1. Pb4SSe2Te (R3m, rhombohedral), external pressure of 6 GPa: DD-r2SCANH computed smallest direct gap 0.586 eV
2. LaYRu2Co2B4 (C222), +0.75% uniaxial strain along [100]: r2SCAN+SOC V/N 14.0 Å^3/atom
3. Ta2FeCoPd4 (Cmmm, orthorhombic): DFT-LDA total magnetic moment per atom 0.34 μB per atom
4. KNaZn2As2 (P-3m1, trigonal), using the KNaZn2P2 cell parameters: DD-PBE0 computed smallest direct gap 1.256 eV
5. α-N (Pa-3, cubic), external pressure of 2 GPa: r2SCAN+D4 V/N 16.5 Å^3/atom
6. Ba2Sr2Ag4Sb3As (Cm, monoclinic): DFT (PBEsol) (remark: doubtful: it relaxed to a cell whose proportions differ from the given one's by over 8%) V/N 27.9 Å^3/atom
7. CsRbCaCl4 (I4mm): AM05 electron effective mass m* 0.44 m₀
8. RhLi2Ga (P4/mmm, tetragonal): r2SCAN meta-GGA ΔE_f -0.42 eV atom⁻¹
9. SrCaI4 (Cmmm, orthorhombic): DFT (PBEsol) average high-frequency dielectric constant 3.659, orientationally averaged refractive index in the long-wavelength limit 1.913
10. AlSbO4 (Cmmm, orthorhombic): DFT (PBEsol) computed E_g 1.79 eV
11. Mg3ZnO4 (P3m1, trigonal): PBEsol0 computed smallest direct gap 4.462 eV
12. InAl4N5 (R-3m), +0.8% biaxial strain in the (0001) plane: PET-OMat-S+D3(BJ) (machine-learned potential) isotropic average of the lattice thermal conductivity tensor at 300 K 14.88 W/mK, lattice thermal conductivity perpendicular to the c axis at 300 K 16.88 W/mK, lattice thermal conductivity κ_L along c at 300 K 10.90 W/mK, orientation-averaged phonon thermal conductivity at 300 K for isotopically pure material 14.90 W/mK
13. SrMoIr (P4/nmm, tetragonal): DFT (PBEsol) compression modulus 78 GPa
14. GaAl5N4P2 (P3m1, trigonal), external pressure of 3 GPa: DFT (PBEsol) softest optical mode frequency at q = 0 (negative if unstable) 55.63 cm^-1
15. MgCd3S2Te2 (Cm): DFT (PBEsol) (remark: doubtful) hole effective mass (harmonic mean over directions) 0.245 m₀
16. Heusler LuPd2Sn, shear strain of +1.5% between the [001] and [110] directions: DFT (PBEsol) ρ(300 K) 42.9 μΩ cm [experiment: unstrained LuPd2Sn (Fm-3m): resistivity = 64.4 μΩ cm (polycrystal, 300 K, ac van der Pauw four-probe)]